RhCu7 (P2/m) | PET-OMat-S (machine-learned potential) | volume: 12.2 Å³/atom
Sn3Au3CuAg (No. 156), -1.5% biaxial strain parallel to (10-10) | PBEsol | volume: 20.6 Å³/atom
BiTiF6 (R-3), -0.75% uniaxial strain along [0001] | r²SCAN | volume: 15.5 Å³/atom
La3FeAl2O9 (Cmmm), +0.8% uniaxial strain along [010] | PET-OMat-S (machine-learned potential) | volume: 11.2 Å³/atom
HfZrTaSe6 (P3m1), -0.5% biaxial strain in the (0001) plane | r2SCAN+D3(BJ) | volume: 23.9 Å³/atom
Bi2PbSr (No. 123) | r2SCAN+SOC | volume: 32.6 Å³/atom
In6NiCuPd8 (No. 139) | r²SCAN | volume: 16.3 Å³/atom
WMo4 (C2/m) | MACE-MPA-0 (machine-learned potential) | volume: 15.7 Å³/atom
C6H10O3 (No. 145), under 8 GPa | rVV10 | volume: 6.5 Å³/atom [lab value: C6H10O3 (P32) at ambient pressure: volume 8.81 Å³/atom (180 K, diffraction)]
NiBa4 (No. 43) | PBEsol | volume: 47.2 Å³/atom
Pt7Ti (No. 139), +0.5% biaxial strain parallel to (001) | BEEF-vdW | volume: 15.8 Å³/atom
Cd3Au4Sc2 (No. 164) | PBEsol | volume: 18.6 Å³/atom
Zr8Y (No. 191) | r2SCAN+SOC | volume: 24.0 Å³/atom
Sc5PSe4 (I4/m), at 2 GPa | SevenNet-l3i5 (machine-learned potential) | volume: 19.8 Å³/atom
Y3C2 (R-3m) | PBEsol | volume: 20.6 Å³/atom
L12 Al3Ti, +0.75% biaxial strain parallel to (001) | EAM (force field) | volume: 16.7 Å³/atom